Computed values

Compound; Space group; Case; observed; Method; Remark; Result
H4SnN2F2; C2/m, No. 12; -; -; GW (G0W0 from PBE); -; calculated smallest direct gap 5.628 eV
rock-salt ZrC; Fm-3m; -; volume = 12.98 Å³/atom (298 K, diffraction); GGA-PBEsol; -; volume per atom 12.7 Å3/atom
Al5BN3As3; Cm; at 3 GPa; -; GGA-PBEsol; -; volume per atom 14.2 Å3/atom
TiSnTe4; P2/m, No. 10; -; -; rSCAN; doubtful: it includes the strain energy of another functional's geometry; formation energy per atom -0.43 eV/atom
Sr2Cl2BrI; R3m, No. 160; +3.6% isotropic strain within the (0001) plane; -; HSE06@PBE; -; calculated smallest direct gap 5.376 eV
Ta2Nb2C3Si; R3m; +0.75% uniaxial strain along [0001]; -; MACE-MPA-0 (machine-learned potential); -; "strain energy 0.437 meV per atom; applied uniaxial stress (σ > 0 for tension) 1.511 GPa"
Li2PdH4; I4/mmm, No. 139; -; -; GGA-PBE; without LO-TO splitting; highest-frequency Γ mode without LO–TO splitting 1886 cm-1
germanium diselenide; -; two-dimensional structure; -; GGA-PBEsol; -; "cell parameter a 3.561 Å; mean nearest-neighbour distance 2.551 Å; out-of-plane distance between the outermost atoms 3.022 Å"
Pb3Ti2SnO9; Pm, No. 6; +2% biaxial (001) strain at constant perpendicular cell length; -; GGA-PBEsol; doubtful; electron effective mass 7.67 m0
GaBN2; P3m1; +1.6% biaxial strain in the (0001) plane, other dimensions held; -; HSE06@PBE; -; calculated smallest direct gap 4.409 eV
wurtzite aluminum arsenide; P63mc, No. 186; -; AlAs (phase not stated): band gap = 2.23 eV (4 K, indirect); PBE+D3(BJ); -; calculated energy band gap 1.74 eV
beta-silicon nitride; -; under uniaxial strain of +1.5% in the [0001] direction; Si3N4 (amorphous): electron mass = 0.5 m_e (film, approximate value); GFN1-xTB (tight binding); -; electron effective mass 1.34 m0
hafnium titanate; Cm, No. 8; +3% biaxial (010) strain at constant perpendicular cell length; -; r²SCAN; doubtful; direction-averaged hole mass mh (harmonic mean) 4.938 m0
Ta2WCrP4; P3m1; -; -; GGA-PBE; -; N(E) within ~0.2 eV of EF 0.513 states/eV per atom
GaAlN2; Pmn21; -; -; PET-OMat-S (machine-learned potential); -; volume per atom 11.2 Å3/atom
Zr7P4O8; P-1; +1.5% uniaxial strain along [010]; -; GGA-PBEsol; -; "strain energy 1.004 meV per atom; applied uniaxial stress (σ > 0 for tension) 1.479 GPa"
SnSiO4; Cmmm, No. 65; +1% isotropic strain within the (010) plane; -; MACE-MPA-0 (machine-learned potential); -; "strain energy 4.284 meV per atom; direction-averaged in-plane stress σip (positive for tension) 6.545 GPa"
Bi2Te2S; -; two-dimensional structure, +3.6% uniaxial strain along the shortest lattice vector, other dimensions fixed; -; GGA-PBE; -; "strain energy 7.210 meV per atom; 2D uniaxial stress σ (positive in tension) 2.098 N/m"
MgCuPCl; R3m, No. 160; -; -; PBE+D3(BJ); -; "density 3.406 g/cm3; mean nearest-neighbour distance 2.365 Å; cell parameter a 3.644 Å; c-axis length 19.62 Å; Cu-site bond length averaged over the 3 nearest neighbours 2.204 Å"
GaTaC2; P63mc; -; -; GGA-PBEsol; -; "Voigt–Reuss–Hill shear modulus 62.48 GPa; Young's modulus (Voigt–Reuss–Hill average) 166.2 GPa; elastic modulus C11 282.1 GPa; elastic modulus C12 130.2 GPa; elastic modulus C13 91.08 GPa"
V6SnSb; Pm-3, No. 200; -; -; GGA-PBE; -; formation energy per atom -0.15 eV/atom
In2PAs; P-4m2, No. 115; +2.4% isotropic strain within the (001) plane; -; PBE+D3; -; volume per atom 27.7 Å3/atom
InGa4YN6; P3m1, No. 156; -1.5% isotropic strain within the (0001) plane; -; GGA-PBEsol; -; electron effective mass 0.15 m0
tausonite (STO); -; -4.5% biaxial (111) strain at constant perpendicular cell length; SrTiO3 (Pm-3m): electron mass = 1.8 mₑ (roughly, a density-of-states mass, at light doping, below 9 K, from the electronic specific heat, on Nb-doped single crystals); GGA-PBEsol; -; electron effective mass 0.48 m0
MgCdCl4; -; two-dimensional structure; -; PBE+D3; -; ionization potential 8.14 eV
4H-silicon carbide; -; -; electron mass = 0.36 m_e (4H, conductivity); LDA; -; electron effective mass 0.36 m0
Cr6Cu2CN; Fm-3m; -; -; r²SCAN; -; N(E) within ~0.2 eV of EF 1.267 states/eV per atom
Ta2Nb2CN3; Cm, No. 8; -; -; LAK; -; N(E) within ~0.2 eV of EF 0.281 states/eV per atom
Hf3V3Al6C10; P-3m1, No. 164; -; -; WC; -; N(E) within ~0.4 eV of EF 0.230 states/eV per atom
Hf2P; P-62m, No. 189; -3% isotropic strain within the (0001) plane; -; LDA; doubtful; N(E) within ~0.2 eV of EF 0.477 states/eV per atom
BaSrZr2O6; I-42m, No. 121; -; -; SevenNet-l3i5 (machine-learned potential); without LO-TO splitting; highest-frequency Γ mode without LO–TO splitting 776 cm-1
tetrataenite (NiFe); -; -; volume = 11.49 Å³/atom (diffraction); CHGNet 0.3.0 (machine-learned potential); -; volume per atom 11.2 Å3/atom